{"compound": "Zn3BeSe4", "space_group": "No. 215", "method": "r2SCAN+rVV10", "volume per atom [Å³/atom]": 21.0}
{"compound": "Ti3ON", "space_group": "No. 12", "method": "r²SCAN", "volume per atom [Å³/atom]": 11.2}
{"compound": "Pb3Ti2O7", "space_group": "No. 36", "method": "r²SCAN", "volume per atom [Å³/atom]": 13.9}
{"compound": "MnGaAl", "space_group": "No. 38", "method": "r²SCAN", "volume per atom [Å³/atom]": 16.3}
{"compound": "Cu2SnSe2S", "space_group": "No. 36", "method": "HSE06", "volume per atom [Å³/atom]": 22.5}
{"compound": "wurtz-stannite Li2CdGeO4", "method": "r2SCAN+rVV10", "volume per atom [Å³/atom]": 11.4, "lab value": "volume 11.65 Å³/atom (diffraction)"}
{"compound": "Ag7Zr6F31", "space_group": "R-3", "method": "PBE0", "volume per atom [Å³/atom]": 12.8, "lab value": "volume 12.61 Å³/atom (diffraction)"}
{"compound": "BaB4O7 (barium tetraborate)", "space_group": "No. 62", "method": "r²SCAN", "volume per atom [Å³/atom]": 8.9}